[DFT-LDA] TiMo2Pt in #216: calculated energy band gap = 0.00 eV
[HSE06 hybrid DFT] Au2SbTe in #8: calculated energy band gap = 0.00 eV
[optB88-vdW] WPt5 in #189, +1% [1-100] uniaxial strain: calculated energy band gap = 0.00 eV
[HSE06 hybrid DFT] TaPt3 in #221: calculated energy band gap = 0.00 eV
[HISS] Na2BaSrSb2 in #115: calculated energy band gap = 2.03 eV
[HSE06 hybrid DFT] IrGe in P213: calculated energy band gap = 0.00 eV; vs measured: IrGe (phase not stated): band gap = 0 eV (a metal, no gap)
[r2SCAN meta-GGA] CsLuO2 in P63/mmc: calculated energy band gap = 2.98 eV
[GGA-PBEsol] K6B2As3P in #1: calculated energy band gap = 1.46 eV
[HSEsol] Mg3La3Zn2Al in P-62m: calculated energy band gap = 0.00 eV
[mBJ] Cs2MoOF5 in I4mm, -2.4% biaxial strain in the (001) plane: calculated energy band gap = 2.59 eV
[HSE06 hybrid DFT] SnSi3 in Imm2, -0.8% uniaxial strain along [001]: calculated energy band gap = 0.67 eV
[TPSSh] Mg4STe3 in #31: calculated energy band gap = 3.26 eV
[DFT-LDA] ZnCd2Se3 in #156, -2% [0001] uniaxial strain: calculated energy band gap = 0.53 eV; vs measured: unstrained ZnCd2Se3 (alloy, P63mc): band gap = 1.99 eV (295 K, photoluminescence)
[WC] SrCa3S4 in #123: calculated energy band gap = 2.23 eV
[GGA-PBEsol] MgSiPAs in #9: calculated energy band gap = 1.07 eV
[PBEsol+DMFT] alpha-vanadium pentoxide, (001) biaxial strain, ε = -1%: calculated energy band gap = 2.88 eV; vs measured: unstrained V2O5 (Pmmn): band gap = 2.2 eV